Computed values

1. Hf₂Ni₂AlSb (space group I4̄2d): HLE17 (remark: doubtful: the gap is so narrow that the bands may be inverted) hole mass (harmonic mean over directions) 0.511 m_e
2. Cd2Mn2SeTe3 (space group P3m1), on the lattice of Cd2Zn2SeTe3: HSE03 theoretical band gap 1.3 eV
3. La₂B₂O₄SeS (space group Cm): SevenNet-0 (machine-learned potential) energy of formation -2.6 eV per atom
4. TaIr (space group P4/mmm): PBEsol energy of formation -0.6 eV per atom
5. Ag₂CuSbSe₄ (space group I4̄): PBEsol elastic constant C44 20.44 GPa, Poisson's ratio (Hill average) 0.386, longitudinal speed of sound in a polycrystal 3.629 km/s, transverse speed of sound in a polycrystal 1.565 km/s, elastic Debye temperature 180.0 K
6. MgTi₂Ir₃ (space group P4/mmm): vdW-DF density of states within about 0.2 eV of the Fermi level 0.593 states/eV per atom
7. ScAlN2 (space group C2/m): LDA (remark: doubtful: it includes the strain energy of another functional's geometry) energy of formation -1.9 eV per atom
8. RbRhTe₂ (space group R3m): PBEsol elastic Debye temperature 206.6 K
9. scheelite-type bismuth orthoarsenate: PBEsol volume 13 Å³ per atom [experimental value: volume 12.58 Å³/atom (diffraction)]
10. SrCaTi₂N₄ (space group P4mm): vdW-DF2 (remark: without LO-TO splitting) top optical phonon 785 cm⁻¹
11. Mg4Cu4Sn3Sb (space group P-43m): PBEsol (remark: doubtful) energy of mixing from MgCuSn and MgCuSb in the F-43m structure -10.16 meV/atom
12. Rb₂MoH₄Br₂ (space group I4/mmm): r2SCAN energy of formation -0.4 eV per atom
13. MgCdTe2 (space group Pmc21): mTASK theoretical band gap 3.2 eV
14. Pb2HgO2I2 (space group C2/m): r²SCAN+rVV10 (remark: without LO-TO splitting) top optical phonon 505 cm⁻¹
15. ZrAg₅O₃ (space group P31m): PBEsol energy of formation -0.8 eV per atom
16. beta-lutetium disilicate, 4 GPa: r2SCAN volume 12 Å³ per atom [experimental value: Lu2Si2O7 (C2/m) at ambient pressure: volume 12.51 Å³/atom (293 K, diffraction)]
17. InGaSTe2 (space group Cc): r2SCAN density 4.905 g/cm³, mean distance to the nearest neighbour 2.436 Å, lattice constant a 12.62 Å, lattice constant b 7.226 Å, lattice constant c 8.168 Å, β of the conventional cell 120.9 °
18. CaAg2In (space group Fm-3m): r²SCAN+SOC (remark: doubtful) mean Fermi velocity 8.181 10⁵ m/s
19. VRh (space group P2/m): HSE06 energy of formation -0.5 eV per atom
20. Pb₂CdTeO₆ (space group Fm3̄m): r²SCAN0 theoretical band gap 4.7 eV
21. Y₂B₂O₄SeS (space group Cm): PBEsol (remark: doubtful) hole mass (harmonic mean over directions) 0.759 m_e
22. Sc₄Zr₂Bi₂ON (space group I4/mmm): PET-OMat-S (machine-learned potential) bulk modulus 90 GPa
23. Hg₃ZnSe₄ (space group R3m), (112̄0) biaxial strain, ε = +2%: r²SCANh volume 28 Å³ per atom
24. Au₃Pd (space group Fmmm): r²SCAN+rVV10 volume 17 Å³ per atom